Calculated properties

r2SCAN+rVV10 gives Cs2TiGe3O9 [P63/m] a bulk modulus of 76 GPa.
r2SCAN meta-GGA gives Ga$_7$Te$_{10}$ [#155] a bulk modulus of 21 GPa.
r2SCAN+rVV10 predicts that DyMg$_3$ [#225] has a bulk modulus of 44 GPa.
r2SCAN meta-GGA gives ZnGaPS [#31] a bulk modulus of 82 GPa.
r2SCAN meta-GGA predicts that Cu$_2$MgSiSeS$_3$ [#31] has a bulk modulus of 76 GPa.
r2SCAN+rVV10 gives Sn$_2$TeSe [#6] a bulk modulus of 34 GPa.
r2SCAN+U predicts that CsV$_3$O$_6$(SeO$_3$)$_2$ [#173] has a bulk modulus of 40 GPa.
r2SCAN meta-GGA predicts that FeRh$_6$B$_3$ [#8] has a bulk modulus of 245 GPa.
r2SCAN+rVV10 predicts that Sr$_3$In$_8$Sn$_3$ [#71] has a bulk modulus of 44 GPa.
r2SCAN+D4 predicts that IOF3 [P212121] has a bulk modulus of 14 GPa.
DFT (PBEsol) gives rock-salt ScBi [#225] a bulk modulus of 65 GPa.
r2SCAN meta-GGA gives Zr$_2$Fe$_3$Ge [#194] a bulk modulus of 135 GPa.
r2SCAN meta-GGA gives Li$_2$CuO$_2$ [#71] a bulk modulus of 100 GPa.
r2SCAN+U gives orthorhombic GdMnO$_3$ a bulk modulus of 165 GPa. In the lab, GdMnO3 (Pnma) shows a bulk modulus of 175 GPa (orthorhombic perovskite, 300 K, synchrotron powder XRD in DAC).
r2SCAN+U predicts that GaMoF$_6$ [#148] has a bulk modulus of 34 GPa.
r2SCAN meta-GGA predicts that Hf$_9$Cr$_4$Fe [#194] has a bulk modulus of 104 GPa.
r2SCAN+rVV10 gives ZnMnGa$_4$Se$_8$ [#81] a bulk modulus of 45 GPa.
r2SCAN+rVV10 predicts that Al2BiP [I-42d] has a bulk modulus of 66 GPa.
r2SCAN+U gives orthorhombic NdFeO$_3$ a bulk modulus of 184 GPa.
r2SCAN+rVV10 predicts that SrPt$_2$As$_2$ [#14] has a bulk modulus of 112 GPa.
r2SCAN+rVV10 gives Ba$_3$Bi$_2$NbO$_9$ [#12] a bulk modulus of 115 GPa.
r2SCAN+rVV10 gives Sr(N$_3$)$_2$ [#70] a bulk modulus of 46 GPa. Experiment gives Sr(N3)2 (Fddd) a bulk modulus of 26 GPa.
r2SCAN+rVV10 gives CaCdSe$_2$ [#31] a bulk modulus of 43 GPa.
r2SCAN+rVV10 gives Zn$_4$SeS$_3$ [#31] a bulk modulus of 77 GPa.
r2SCAN meta-GGA predicts that HfZr$_2$Ge$_2$ [#127] has a bulk modulus of 134 GPa.
r2SCAN+rVV10 gives Ho$_3$Mg$_8$ [#166] a bulk modulus of 44 GPa.
r2SCAN meta-GGA gives AsPO5 [P212121] a bulk modulus of 120 GPa.
r2SCAN+rVV10 gives KSbP$_2$S$_6$ [#4] a bulk modulus of 19 GPa.
r2SCAN meta-GGA gives ScGeSi [#63] a bulk modulus of 90 GPa.
r2SCAN meta-GGA gives ZrIrGe [#62] a bulk modulus of 200 GPa.
r2SCAN meta-GGA predicts that MgTiPt2 [P4/mmm] has a bulk modulus of 162 GPa.
r2SCAN meta-GGA gives grattarolaite (Fe$_3$O$_3$(PO$_4$)) [#160] a bulk modulus of 155 GPa.